Crystal  Symmetry  Case  Theory  Volume [Å³ per atom]  observed
orthorhombic In3AlP3Bi  Amm2  -  DFT-LDA  22.0  -
hexagonal BaPt5  P6/mmm  +0.75% biaxial strain in the (0001) plane  DFT (PBE)  19.9  -
rhombohedral Sc3SbTe6  R3m  -  PBE+D3(BJ)  29.2  -
orthorhombic SnSi2Ge3  Imm2  -  DFT (PBEsol)  23.4  -
tetragonal Mn2GaAl2Pb  P4mm  -  PET-OMat-S (machine-learned potential)  17.0  -
CoCu5Sn6  P-3m1  +2% uniaxial strain along [1-100]  DFT (PBEsol)  18.0  -
orthorhombic PbTiO4  Cmmm  +1.2% biaxial strain in the (001) plane  DFT-LDA  12.1  -
tetragonal MgCu6Zn  P4/mmm  -0.8% biaxial strain in the (110) plane  CHGNet 0.3.0 (machine-learned potential)  12.8  -
Zn2SSe  P3m1  +0.5% biaxial strain in the (0001) plane  Stillinger-Weber (force field)  21.6  -
delafossite CuInO2  -  +2.25% biaxial strain in the (0001) plane  DFT (PBE)  14.7  unstrained CuInO2 (R-3m): volume 13.60 Å³/atom (diffraction)
tetragonal La2RuAlO6  P4/mmm  at 3 GPa  CHGNet 0.3.0 (machine-learned potential)  11.7  -
Pt6GeSb  I4mm  -  DFT (PBE)  16.6  -
NiSnSe  P213  -1% biaxial strain in the (111) plane  PET-MAD-S 1.6 (machine-learned potential)  18.3  -
orthorhombic TaVSe5  Cmmm  -  PET-MAD-S 1.6 (machine-learned potential)  37.0  -
GaAlN2  P3m1  -  CHGNet 0.3.0 (machine-learned potential)  11.2  -
rhombohedral LiCuCl2  R-3m  at 12 GPa  MACE-MPA-0 (machine-learned potential)  14.2  -